Within SevenNet-l3i5 (machine-learned potential), CaAg3Ga3 [P21/m] is found to have an energy of formation of -0.26 eV per atom.
Within HSE06, Mg4GaSn5 [P4/mmm] (remark: doubtful: it includes the strain energy of another functional's geometry) is found to have an energy of formation of -0.04 eV per atom.
Within PBEsol, TiAlMo12 [P2/m] is found to have an energy of formation of -0.09 eV per atom.
As measured, LaZn4 (Cmcm) has a formation enthalpy of -162 kJ/mol (powder, 298 K, solution calorimetry in liquid tin). Within r²SCAN+SOC, LaZn4 [Cmcm] (remark: doubtful: it includes the strain energy of another functional's geometry) is found to have an energy of formation of -0.37 eV per atom.